Calculated properties

- ordered Mg0.5Zn0.5Sc2N2F2 (space group F-43m): DFT (PBE) cell volume per atom 13.3 Å^3/atom
- SnAl2Ga2O8 (space group C2/m): DFT (PBE) cell volume per atom 11.4 Å^3/atom
- Si6CGe5 (space group P3m1): DFT (PBE) cell volume per atom 20.2 Å^3/atom
- PI3 (space group R-3), -1.5% uniaxial strain along [1-100]: DFT-LDA (remark: doubtful: this method may have relaxed the cell to another structure than the given one) cell volume per atom 32.7 Å^3/atom
- MnLi2O2F (space group Cc), -2% biaxial strain in the (001) plane: DFT (PBEsol) cell volume per atom 8.5 Å^3/atom
- Ba3SrNb2O9 (space group P-3m1): DFT (PBE) cell volume per atom 16.2 Å^3/atom [observed: Ba3SrNb2O9 (P63/mmc): volume = 16.33 Å³/atom (diffraction)]
- LuScLa2O6 (space group P3m1): DFT (PBE) cell volume per atom 14.5 Å^3/atom
- Co3Dy2Ge5 (space group C2/c): DFT (PBE) cell volume per atom 16.3 Å^3/atom
- Pt2Si (space group P6_3/mmc), at 10 GPa: PET-OMat-S (machine-learned potential) cell volume per atom 14.4 Å^3/atom [observed: Pt2Si (I4/mmm) at ambient pressure: volume = 15.49 Å³/atom (diffraction)]
- Al3PtRu4Ti2 (space group R3m), +1.5% uniaxial strain along [0001]: r2SCAN meta-GGA cell volume per atom 14.0 Å^3/atom
- SnCO4 (space group I-4), +1.2% biaxial strain in the (001) plane: PET-OMAD-S (machine-learned potential) cell volume per atom 12.5 Å^3/atom
- Mn2TiB6 (space group R-3m): SevenNet-l3i5 (machine-learned potential) cell volume per atom 7.8 Å^3/atom